triclinic MgCd2S2Se in P1 by HSE06 → theoretical density 5.338 g cm⁻³, average nearest-neighbor distance ⟨d_NN⟩ 2.688 Å, a 3.857 Å, b-axis lattice constant 6.692 Å, unit-cell edge length c 10.21 Å, mean distance between the magnesium site and the 2 closest atoms 2.640 Å
monoclinic MgPbSn4Se3S3 in P2/m by MACE-MPA-0 (machine-learned potential) (remark: doubtful: the cell and its end members may not have kept one structure) → mixing enthalpy with respect to P2/m MgPbSn4Se6 and P2/m MgPbSn4S6 3.551 meV per atom
tetragonal PdNi2Ga in P4/mmm, (110)-plane biaxial strain: -0.8% by MS-PBEl → magnetic moment per atom 0.24 μB/atom
beta-Mg2Si, (111)-plane biaxial strain: -1% by PBEsol (remark: doubtful: the gap is so narrow that the bands may be crossed or inverted) → calculated bandgap 0.05 eV [measured: unstrained Mg2Si (Fm-3m): band gap = 0.71 eV (polycrystal)]
tetragonal Rb2NaLiSe2 in P-4m2, lattice fixed to that of Cs2NaLiSe2 by evGW@r²SCAN → calculated bandgap 4.28 eV
AlAsO4 in F-43m by OFR2 → heat of formation -1.87 eV per atom [measured: AlAsO4 (P3121): formation enthalpy = -1431.1 kJ/mol (298.15 K)]
Ga4Te3Se3 in P1 by HSE06 → calculated bandgap 2.05 eV
hexagonal Ti4Al3 in P6/mmm by LDA → average volume per atom 15.4 Å^3/atom